## ordered InSb0.25P0.75 (space group P-43m)
PET-OMAD-S (machine-learned potential) results
lowest optical-branch frequency at the BZ center (negative for an imaginary mode): 54.14 cm-1

## LaLuAl2O6 (space group P4/mmm)
DFT (r2SCAN) results
calculated Eg: 3.70 eV

## ScNbC2 (space group P4/mmm)
DFT (PBEsol) results
remark: without LO-TO splitting
ω_max(Γ): 618 cm-1

## GeS (germanium(II) sulfide), 2D form
DFT (PBEsol) results
ionisation energy: 4.58 eV

## Cu2ScAlO4 (space group C2/m)
MACE-MPA-0 (machine-learned potential) results
K0: 149 GPa

## NbWReS6, 2D form, -1% in-plane uniaxial strain perpendicular to the shortest lattice vector
DFT (PBE) results
calculated Eg: 1.30 eV

## HfTi2W3N6 (space group P3m1), biaxially strained by -2% in the (0001) plane
DFT (r2SCAN) results
DOS within ~0.4 eV of EF: 0.338 states/eV per atom
ΔE vs. the undeformed cell: 17.50 meV atom⁻¹
mean biaxial stress (tension positive): -14.00 GPa

## B20 MnSi (space group P213), -2.4% uniaxial strain along [110]
MACE-MPA-0 (machine-learned potential) results
ΔE vs. the undeformed cell: 6.304 meV atom⁻¹
axial stress under uniaxial loading (tensile positive): -7.161 GPa

## Fe2Co3Ni3 (space group Pmmm), +1.2% [100] uniaxial strain
DFT (PBE) results
net magnetic moment μ: 1.50 μB/atom

## NaBiO2 (space group C2/c), +1.5% [001] uniaxial strain
PBE+D4 results
atomic volume: 15.5 A^3/atom
experiment: unstrained NaBiO2 (C2/c): volume = 15.60 Å³/atom (diffraction)

## In2Ga3YN6 (space group P3m1), biaxially strained by +0.75% in the (0001) plane
DFT (PBEsol) results
ΔE vs. the undeformed cell: 1.155 meV atom⁻¹
mean biaxial stress (tension positive): 1.912 GPa

## HfTaSi4 (space group F222)
DFT (PBEsol) results
DOS within ~0.2 eV of EF: 0.234 states/eV per atom